First-principles data

α-manganese telluride in P6₃/mmc, no. 194 by DFT-PBE -> largest spin moment on one atom 4.076 μB; vs experiment: ordered moment = 5 μB (NiAs type, for Mn)
2H-barium manganite in P6₃/mmc, no. 194, spins antiparallel between neighbouring (0001) planes by DFT-PBE -> largest spin moment on one atom 2.490 μB, energy relative to the ferromagnetic start -226.0 meV per Mn atom; vs experiment: BaMnO3 (P63/mmc): ordered moment = 1.31 μB (for Mn, 1.7 K, neutron powder diffraction)
W3VS5Se3 in P3m1 by hybrid DFT (HSE06) -> largest spin moment on one atom 1.188 μB
BaSrRuTiO6 in P4/nmm by hybrid DFT (HSE06) -> largest spin moment on one atom 1.128 μB
TiVO4 in Cmmm, +1.6% biaxial strain in the (100) plane by PBE+U -> largest spin moment on one atom 0.988 μB
tetragonal bismuth ferrite, +1.6% equibiaxial strain in (001) by rev-vdW-DF2 -> largest spin moment on one atom 3.671 μB, energy relative to the unstrained cell 3.857 meV/atom, mean in-plane stress, positive in tension 2.990 GPa; vs experiment: unstrained BiFeO3 (rhombohedrally distorted perovskite, R3c): ordered moment = 4.11 μB (single crystal, for Fe)
sodium lithium chromium oxide Na₆Li₂CrO₆ in R3̄, no. 148 by DFT (r2SCAN) -> largest spin moment on one atom 2.150 μB
CrTeO₃F in P2₁/c, no. 14 by DFT (r2SCAN) -> largest spin moment on one atom 2.870 μB